| Compound | Space group | System | Functional | Result | observed |
|---|---|---|---|---|---|
| HfZr3Sb2As2 | P3m1 | - | hybrid DFT (HSE06) | bulk modulus 118 GPa | - |
| Ag2CoLa4 | C2/m | at p = 6 GPa | DFT (r2SCAN) | density of states within about 0.2 eV of the Fermi level 0.862 states/eV per atom | - |
| Sn2AuPd3Sb6 | R-3 | - | DFT (PBEsol) | density of states within about 0.4 eV of the Fermi level 0.453 states/eV per atom | - |
| Mg2Sc3GaO8 | R-3m | - | DFT (r2SCAN) | theoretical band gap 4.38 eV | - |
| NiCo | Pmma | at p = 20 GPa | DFT (r2SCAN) | density of states within about 0.2 eV of the Fermi level 0.648 states/eV per atom; mean Fermi velocity 3.844 10⁵ m/s; spin polarisation near the Fermi level -61.43 %; shear modulus (Hill average) 112.7 GPa; Young's modulus (Hill average) 301.9 GPa; largest spin moment on one atom 1.961 μB | NiCo (alloy, Fm-3m) at ambient pressure: ordered moment = 1.8 μB (for Co, neutron diffuse scattering); NiCo (fcc, Fm-3m) at ambient pressure: shear modulus = 69.6 GPa, Young's modulus = 183.4 GPa (tensile test) |
| PdCe2Ge | P2_1/m | - | BEEF-vdW | density of states within about 0.2 eV of the Fermi level 2.527 states/eV per atom; spin polarisation near the Fermi level 68.90 %; largest spin moment on one atom 0.880 μB | - |
| Mg2GeO4 | Fd-3m | at p = 5 GPa | HSE06+BSE | refractive index at 589 nm with excitons 1.826 | Mg2GeO4 (Fd-3m) at ambient pressure: refractive index = 1.769 (powder, at 589 nm, grain immersion in white light) |
| Cu3NiMg2 | R-3m | - | hybrid DFT (HSE06) | density of states within about 0.2 eV of the Fermi level 0.222 states/eV per atom | - |
| HfPb2O4 | I4/mmm | - | DFT (r2SCAN) | volume 15.4 Å³ per atom | - |
| Zn2Cd5Se3Te4 | R3m | shear strain of +3.38% between the [1-100] and [11-20] directions | DFT (r2SCAN) | mean distance to the nearest neighbour 2.656 Å; shortest distance from Te to its first shell of neighbours 2.642 Å; longest distance from Te to its first shell of neighbours 2.837 Å | - |
| Zn4Pb4Se2Te3S3 | Pm | in the unit cell of Pb4Sn4Se2Te3S3 | DFT (PBEsol) | mean distance to the nearest neighbour 2.612 Å | - |
| AlAg7 | Fmmm | shear strain of +1.5% between the [010] and [100] directions | DFT (PBEsol) | density of states within about 0.2 eV of the Fermi level 0.284 states/eV per atom; energy relative to the unstrained cell 0.587 meV/atom; shear stress 0.791 GPa | - |